Task: estimate the LDA result for Ga₃NSb₂ (I-4m2, no. 119).
Answer: volume 21.3 Å³/atom

Q: What does MS2 give for rock-salt TaO?
A: The volume is 11.1 Å³/atom.
Measurements on TaO (Fm-3m) find a volume of 10.81 Å³/atom (diffraction).

Q: What does r2SCAN+rVV10 give for RuAuF₆ (R-3, no. 148) (remark: not the ground state)?
A: The volume is 13.8 Å³/atom.

Task: estimate the HSE06 result for La₃YO (Pm-3m, no. 221).
Answer: volume 28.1 Å³/atom

Task: estimate the GAM result for SrCoRuGe₂ (I-4m2, no. 119).
Answer: volume 18.9 Å³/atom

Task: estimate the r²SCAN result for RbAgSeTe₂ (C2/c, no. 15).
Answer: volume 33.3 Å³/atom

Task: estimate the HSE06 result for delafossite CuGaO₂ (R-3m, no. 166) (+0.5% isotropic strain within the (10-10) plane).
Answer: volume 11.1 Å³/atom
In experiments on unstrained CuGaO2 (R-3m), the volume is 11.32 Å³/atom (diffraction).

Task: estimate the HSE06 result for Au₂In₂CuSb (R3m, no. 160).
Answer: volume 22.4 Å³/atom

Task: estimate the PBEsol result for In₂GaAl₂As₅ (R3m, no. 160) (at a pressure of 1 GPa).
Answer: volume 24.5 Å³/atom

Q: What does r²SCAN give for TaAlW₆ (P4/mmm, no. 123)?
A: The volume is 16.0 Å³/atom.

Q: What does vdW-DF-C09 give for SrMg₂H₆ (P-31m, no. 162) (-1.5% isotropic strain within the (11-20) plane)?
A: The volume is 12.6 Å³/atom.

Q: What does AM05 give for rhombohedral KNbO₃ (R3m, no. 160)?
A: The volume is 12.9 Å³/atom.
In the lab, KNbO3 (P4mm) shows a volume of 12.98 Å³/atom (diffraction).

Q: What does r2SCAN+D3(BJ) give for HfPtS4 (P-3m1)?
A: The volume is 20.5 Å³/atom.

Task: estimate the HSEsol result for VPt₄ (I4/m, no. 87).
Answer: volume 14.3 Å³/atom

Q: What does r²SCAN give for Ba₂SrInC (P4/mmm, no. 123)?
A: The volume is 34.8 Å³/atom.

Task: estimate the PBEsol result for In₅P₃SO₂ (Pmm2, no. 25).
Answer: volume 24.3 Å³/atom

Task: estimate the vdW-DF3-opt1 result for PbGe (P3m1).
Answer: volume 29.0 Å³/atom

Q: What does rVV10 give for LiZnCl₃ (Cmc2₁, no. 36)?
A: The volume is 21.8 Å³/atom.

Task: estimate the r²SCAN result for CaTlO₆I (P312, no. 149).
Answer: volume 14.1 Å³/atom

Q: What does vdW-DF2 give for Cs2K2NaLi3Te4 (Fmm2)?
A: The volume is 36.6 Å³/atom.

Q: What does r2SCAN+D3(BJ) give for InGaAl4Te6 (Cm)?
A: The volume is 32.2 Å³/atom.

Task: estimate the r²SCAN result for Mg₂Hf₂Zr (I4/mmm, no. 139).
Answer: volume 22.3 Å³/atom

Q: What does LDA give for MgScZr2 (P4mm)?
A: The volume is 21.8 Å³/atom.

Task: estimate the r²SCAN result for InAl₆P₇ (R3m, no. 160).
Answer: volume 21.2 Å³/atom